Computed values

At the HSE06 level, AgAl3As2Te2 (space group P-4m2) shows a hole Fermi surface complexity factor (HSE06) of 2.1, a minimum effective mass of holes over all directions at the HSE06 level of 0.46 m_0, a largest eigenvalue of the HSE06 hole effective mass tensor of 2.91 m_0, a min[E_VB1(k) − E_VB2(k)] for the top two valence bands near the VBM (HSE06) of 0.14 eV, an assured valence-band Fermi surface complexity factor Nv*K* from HSE06 of 0.9 and an assured DOS mass md* for holes from HSE06 of 0.54 m_0. At the r2SCAN level, Nb5W3 (space group P4/mmm) shows a spectral bandwidth of optical hyperbolicity of 0.00 eV, a C* (CIE L*C*h) of 2, a L* of 80.4, an a* of 1, a b* value of 1 and a lowest principal plasma energy of 6.00 eV. According to r2SCANh, tetragonal spinel LiZnNbO₄ (remark: without LO-TO splitting) has a top zone-centre optical mode of 828 1/cm. In the lab, it shows a highest zone-centre phonon of 816.1 cm⁻¹ (powder, Raman at room temperature). According to r2SCAN+rVV10, Bi1 Cs3 (space group Fm3̄m, No. 225) has a rigidity modulus of 5 GPa and an elastic modulus (E) of 14 GPa. At the r2SCAN+rVV10 level, the K2 Te2 Zn1(130) surface (space group Ibam, No. 72) shows a surface energy σ of 0.29 J m⁻². At the r2SCAN level, the (102) surface of Ag2GaBSe4 (space group I-4) shows a surface energy σ of 0.33 J m⁻². According to r2SCAN, Au2 Mg7 Pt2 (space group I4/mmm, No. 139) has a formation enthalpy of -0.59 eV per atom. According to r2SCAN, Ag2 Hg1 Se3 Sn1 Te1 (space group P1, No. 1) has a volume per atom of 29.6 Å³ per atom. According to r2SCAN, Sr3GeBr2 (space group C2/m) (temperature: 300) has a lattice contribution to the thermal conductivity at 300 K, maximized over direction (Boltzmann equation, r2SCAN functional) of 0.64 W/mK, an isotope-pure κph at T = 300 K, averaged over directions (BTE, r2SCAN) of 0.54 W/mK, a Γ_4ph/Γ_total of heat-carrying phonons at 300 K (r2SCAN, BTE) of 26.0 %, a MFP below which phonons contribute 50% of κ_lat at 300 K (r²SCAN, BTE) of 5.4 nm, a lattice contribution to the thermal conductivity along a at 300 K (Boltzmann transport, r2SCAN functional) of 0.63 W/mK and a r2SCAN lattice thermal conductivity κL in the b direction at 300 K from the phonon Boltzmann equation of 0.51 W/mK. At the r2SCAN level, the (210) surface of ScRu2Al (space group Fm-3m) shows a surface energy σ of 2.08 J m⁻². At the full matrix elements in PBEsol, on HSE06's bands level, NdGaO3 (space group Pnma) shows an electron mobility μe (full matrix elements) of 110 cm²/Vs. At the r2SCAN+U level, Ni1 O6 Ta2 (space group P4₂/mnm, No. 136) shows a ρ of 8.41 g/cc and an energy above the convex hull of competing phases of -35 meV per atom. According to HSE06, Sb2TeSe2 (space group R-3m) has a calculated energy gap of 0.73 eV. According to derived from AMSET without the carriers' screening of phonons (r2SCAN's bands fitted to HSE06's, with spin-orbit coupling), and from the phonons' Boltzmann equation (r2SCAN), Cu2GaAlS4 (space group I-4) has a peak n-type ZT at 600 K with the lattice thermal conductivity scaled from 300 K of 0.086. According to Meep, on PBEsol, Ba1 La2 O2 (space group I4/mmm, No. 139) (gap: HSE06, wavelength: 365, period: 100, width: 30, height: 150) has a polarization extinction ratio (PER) of the wire grid at 365 nm of 3.4 dB and a transmittance of the wire-grid polariser at a wavelength of 365 nm of 60 %. At the the Bethe-Salpeter equation for an X-ray absorption spectrum (on r2SCAN's bands) level, Bi2 Ge3 O9 (space group P6₃/m, No. 176) (remark: at one of O's 2 sites) shows an O K-edge XANES first-peak cross section (BSE) of 2.30 Mb. At the r2SCAN level, Cd2 O1 Te1 (space group I4̄2d, No. 122) shows a net magnetization of 0.00 μB per atom. At the r2SCAN level, Mn1 Rh1 (space group Pm3̄m, No. 221) shows an α_sol (flat surface) of 38 %, a T_vis (daylight, 10 nm thick film) of 19 %, a Q_LSP (−ε′/ε″) at 633 nm of 0.09, a 633 nm reflectivity of 60 %, an imaginary part of the interband dielectric function averaged over 800–2500 nm of 44.4 and a ⟨σ_abs⟩/V over the 700–1350 nm band for a small sphere in H₂O of 4.4 μm² per μm³. According to r2SCAN, the B1 Hf5 Sb3(213̄0) surface (space group P6₃/mcm, No. 193) has a work function of 4.16 eV. At the an optimally tuned hybrid with spin-orbit coupling level, ordered ZnSe₀.₈S₀.₂ (space group R3m, No. 160) shows a calculated energy gap of 3.04 eV. Experimentally, ZnSe0.8S0.2 (P63mc) has a band gap of 2.84 eV (nanostructure, UV-vis absorption edge). At the r2SCAN+U with independent particles and r2SCAN+U's gap, where absorption reaches 1 per μm level, Cr4 Cu3 La1 O12 (space group Im3̄, No. 204) (remark: by direct transitions alone, 0.15 eV above the indirect gap) shows an absorption onset (α = 1 μm⁻¹) of 0.71 eV. According to r2SCAN, Y2RhGe (space group Amm2) (spin-orbit: if heavy) has a ρ(300 K) for 8 nm × 8 nm wire (r2SCAN, SOC-corrected where applicable) of 69.4 μΩ cm. According to anisotropic Eliashberg theory in r2SCAN, Cu6 Sn5 Y3 (space group Immm, No. 71) has an anisotropic Migdal–Eliashberg critical temperature Tc calculated with r²SCAN of 0.0 K. At the HSE06 level, YAlSe3 (space group Pm) shows a calculated smallest direct band-gap energy Eg,dir of 2.61 eV, a calculated band gap in the presence of spin-orbit coupling of 2.45 eV, a ρ of 4.11 g/cc and an energy above the convex hull of competing phases of 15 meV per atom. According to r2SCAN, the Cu1 In1 S1 Te1(101) surface (space group I2₁2₁2₁, No. 24) has a surface energy σ of 0.35 J m⁻². At the an optimally tuned hybrid (PBE-based) level, Ca2 O8 Zr3 (space group C2/m, No. 12) shows a tuned short-range exact-exchange mixing parameter of 26.2 % and a position variance ⟨r²⟩ − ⟨r⟩² of the tuning Wannier function of 1.12 Å². At the Boltzmann equation in PET-MAD, on a structure that the potential relaxed and DFT didn't level, N2 Sr1 Zn2 (space group P3̄m1, No. 164) (temperature: 300, grain: 1) shows a mean phonon thermal conductivity κph at 300 K and 1 nm grain size from the Boltzmann transport equation with a machine-learned interatomic potential of 1.11 W/mK. At the r2SCAN level, the Mo1 Nb2 Ti3(012) surface (space group P2₁/m, No. 11) shows a work function of 4.20 eV. According to r2SCAN0, In4 Se4 Sn1 (space group Pa3̄, No. 205) has a high-frequency dielectric constant of 7.71, a min. optical phonon freq. (Γ point) of 38 1/cm and a highest Γ-point phonon frequency including LO–TO splitting of 230 1/cm. At the AMSET without the carriers' screening of phonons (r2SCAN's bands fitted to HSE06's, with spin-orbit coupling) level, Ag1 Ga1 S1 Te1 (space group Cc, No. 9) shows an AMSET electron drift mobility at T = 600 K of 180 cm²/Vs, a S (AMSET, ne = 10¹⁹ cm⁻³, T = 600 K) of -164 μV/K, a μe (AMSET, 600 K, second-best axis) of 175 cm²/Vs, an inverse electron lifetime due to polar phonons in the impurity-free crystal at 600 K of 52.5 per ps, a POP share of the total electron scattering rate at 600 K (pure crystal) of 92 % and a σ (AMSET, ne = 10¹⁹ cm⁻³, T = 600 K) of 208 S/cm. According to PBEsol+DMFT at 600 K with no U on the anions, Co(NO₃)₂·2H₂O (space group P2₁/c, No. 14) has an optical absorption edge of the insulator at α = 5 μm⁻¹ from dynamical mean-field theory of 3.2 eV, an α_DMFT(λ = 633 nm) of 0.0 per μm, a 633 nm optical reflectivity within DMFT of 8 %, a calculated paramagnetic bandgap Eg in the dynamical mean-field theory optics calculation of 2.6 eV and a solar-weighted absorptance of a 200 nm layer from dynamical mean-field theory of 5.2 %. At the r2SCAN+rVV10 level, Hg1 Mg2 Se5 Zn2 (space group I4̄m2, No. 119) shows a calculated energy gap of 1.39 eV.